The (110) surface plane of orthorhombic ZrSSe in Imma (thickness t = 8.0 Å) was studied in PBE, where its calculated electronic band gap equals 0.5 eV. In the lab, ZrSSe (P-3m1) shows a band gap of 1.46 eV (single crystal, n-type, approximate).
Within PBE, the (100) surface plane of cristobalite-type boron arsenate (thickness t = 9.0 Å) is found to have a calculated electronic band gap of 3.2 eV.
A (10-10) slab of zirconium nitride (approximately 8 Å thick, with Ta on the outermost Zr sites) was studied in PBEsol, where its calculated electronic band gap equals 0.0 eV.
Within PBEsol, trigonal cesium rubidium chloride CsRbCl2 in P-3m1 is found to have a calculated electronic band gap of 4.9 eV.
The (010) surface of CdBiO2Br in P21/m (6.3 Å film) was studied in PBEsol, where its calculated electronic band gap equals 2.9 eV. Experiment gives CdBiO2Br (alloy, I4/mmm) a band gap of 2.76 eV (nanostructure, diffuse reflectance).
Within PBEsol, monoclinic HfMoZrTi2N5 in Cm is found to have a calculated electronic band gap of 0.0 eV.
Within LDA, cubic gallium arsenide is found to have a calculated electronic band gap of 0.4 eV. Experimentally, it has a band gap of 1.4 eV (300 K).
A freestanding sheet of monoclinic SnSSe in P2/m (number of layers: 1) was studied in HSE06@PBE, where its calculated electronic band gap equals 1.5 eV. Measurements on SnSSe (alloy, P-3m1) find a band gap of 1.59 eV (nanostructure, diffuse reflectance).
orthorhombic tungsten tin telluride WSnTe4 in Imma was studied in LDA, where its calculated electronic band gap equals 0.0 eV.
Within PBE0@PBE, the (11-20) surface plane of rhombohedral lithium indium oxide in R-3m (thickness t = 4.8 Å) is found to have a calculated electronic band gap of 3.4 eV. Measurements on LiInO2 (I41/amd) find an optical gap of 4.0 eV (from a Tauc plot, at an unstated temperature, by diffuse reflectance, on a powder).
The (010) surface plane of fergusonite yttrium niobate in C2/c (thickness t = 10.9 Å) was studied in HSE06@PBE, where its calculated electronic band gap equals 5.5 eV. In the lab, bulk YNbO4 (C2/c) shows a band gap of 4.4 eV (transmittance).
Within r2SCAN, a (110) film of FeN (about 9 Å thick, with Ni for the outermost Fe) is found to have a calculated electronic band gap of 0.0 eV.